Simulation summary

At the r2SCAN+U with independent particles and r2SCAN+U's gap level, LaTi7O12 (P1, No. 1) (gap: own, wavelength: 589, thickness: 30) shows a polarization-dependent absorption edge shift of 0.09 eV, an α(589 nm) of 18.15 per μm, a theoretical maximum solar cell efficiency for a film 30 nm thick of 10.9 % and an ion-clamped dielectric constant within the independent-particle approximation (IPA) of 7.94.
At the DFT (PBEsol) level, Ti2WRe(110) (Fm-3m, No. 225) shows a work function of 4.75 eV.
At the AMSET without the carriers' screening of phonons (r2SCAN's bands fitted to HSE06's, with spin-orbit coupling) level, Ag2MgSiTe4 (I-42m, No. 121) (temperature: 600, bands: hse06, carriers: electrons, doping: 19) shows a thermoelectric power from AMSET for 10¹⁹ electrons/cm³ at 600 K of -241 uV/K, a maximum n-type power factor at 600 K (AMSET) of 8.6 μW/(cm K²), a maximum n-type power factor along the best axis at 600 K (AMSET) of 10.9 μW/(cm K²), a thermoelectric power factor (PF) anisotropy ratio, best/worst axis, with electron doping optimised for the best axis (AMSET, T = 600 K) of 2.6 and a peak dimensionless figure of merit for electron carriers at 600 K with an assumed phonon thermal conductivity κ_ph of 0.38.
According to r2SCAN+rVV10, Ta3Ir4In2Sb3(100) (P-43m, No. 215) has a specific surface energy of 2.15 J/m2.
At the ensemble Monte Carlo (on r2SCAN's valleys corrected by HSE06, with an input set by hand) level, AsP (P3m1, No. 156) (bands: hse06, direction: fastest, kelvin: 300, field: 100, length: 50, screening: 0.019) (remark: with an input chosen by hand, with couplings borrowed from higher states) shows an electron drift mobility in the field direction from Monte Carlo simulation of 510 cm²/Vs.
According to r2SCANh, Sm4Si2O7Se3 (I41/amd, No. 141) (remark: 4f moments left out) has a magnetic moment per atom of 0.00 Bohr magnetons per atom.
According to Slack's formula on r2SCAN's elastic constants, 2H-CuScO2 (P63/mmc) has a κ_L (Slack, 300 K) of 4.1 W m⁻¹ K⁻¹.
At the HSE06 hybrid DFT level, TlAsSe2 (Cc) shows a calculated bandgap energy of 1.20 eV.
According to r2SCAN+rVV10, KBeAs (P63/mmc, No. 194) has a shear modulus of 35 GPa and a Young's modulus of 83 GPa.
According to r2SCAN meta-GGA, Fe2RuBe2Si3 (P4/mmm, No. 123) has a mean atomic volume of 10.3 Å³/atom.
At the DFT (PBEsol) level, DyCuZnGa2 (I4mm, No. 107) shows a ρ_calc of 8.43 g/cm^3 and a N(E_F) of 0.40 per eV per atom.
According to r2SCAN meta-GGA, Ti3V2O6 (C2/m, No. 12) (wavelength: 633, thickness: 10) has a reflectivity at 633 nm of 45 %, a Q_LSP (−ε′/ε″) at 633 nm of 0.00, a L* value of 71, an a* of 0.00, a b* color value (+ yellow, − blue) of 7 and a chroma C* of 7.
At the r2SCAN+rVV10 level, Ga2AsTe (P-3m1) shows a ρ_calc of 5.36 g/cm^3, an energy relative to the most stable decomposition products of 35 meV/atom and an atomization energy per atom of 3.30 eV atom⁻¹.
At the r2SCAN+rVV10 level, BiSb2As (Cm, No. 8) shows a magnetic moment per atom of 0.00 Bohr magnetons per atom.
According to DFT (PBEsol), the (011) surface of VW (Cmmm) has a specific surface energy of 3.49 J/m2.
According to HSE06 hybrid DFT, Ta3O6(BO3) (Imma, No. 74) has a calculated min. direct gap of 4.08 eV, a ρ_calc of 6.60 g/cm^3 and an energy relative to the most stable decomposition products of 57 meV/atom.
At the Boltzmann equation in r2SCAN, with B's mass set to 27 level, CuBO2 (I-4m2, No. 119) (temperature: 300, mass of: B, mass: 27.0) shows a wave-like tunneling fraction of the lattice thermal conductivity at 300 K from the Boltzmann transport equation in r2SCAN with the mass of one element altered of 0.36 %, a r2SCAN BTE 4ph share of heat-carrying phonon scattering at T = 300 K with mass substitution on one element of 12.7 %, a phonon mean free path at 50% cumulative lattice thermal conductivity at 300 K (BTE, r2SCAN, one element's mass changed) of 59.5 nm, a r2SCAN phonon thermal conductivity in the a direction at 300 K from Boltzmann transport theory with one element's mass artificially altered of 97.84 W m⁻¹ K⁻¹, a κ_l,b (300 K, BTE, r2SCAN, mass substitution on one element) of 97.84 W m⁻¹ K⁻¹ and a lattice thermal conductivity along the c axis at 300 K (BTE, r2SCAN, one element's mass modified) of 58.73 W m⁻¹ K⁻¹.
At the HSE06 hybrid DFT level, Y3O2NS (P63mc, No. 186) shows a calculated bandgap energy of 3.40 eV.
At the r2SCAN meta-GGA level, HfAl4C4(0001) (P-3m1, No. 164) shows a specific surface energy of 1.18 J/m2.
At the r2SCAN meta-GGA level, CsNbWO6 (Cc) shows a calculated bandgap energy of 3.46 eV. When CsNbWO6 (alloy, Fd-3m) is measured, the band gap is 3.5 eV (diffuse reflectance).
According to r2SCAN+rVV10, TlTe (R3m) has a shear modulus of 10 GPa and a Young's modulus of 26 GPa.
At the B3LYP level, Li2ZnAl2(CN2)5 (C222) shows a magnetic moment per atom of 0.00 Bohr magnetons per atom.
According to HSE06, with r2SCAN's spin-orbit correction, SrAl4C2N2 (P42/m, No. 84) (wavelength: 405, thickness: 400, diameter: 20, bias: 0.8, gap: HSE06, bands: semilocal) has a calculated bandgap of the photodiode absorber of 2.09 eV.
According to r2SCAN meta-GGA, IrOs2Te6 (Pnma, No. 62) has a ρ_calc of 10.34 g/cm^3, an energy relative to the most stable decomposition products of 20 meV/atom, an atomization energy per atom of 4.30 eV atom⁻¹ and a N(E_F) of 0.23 per eV per atom.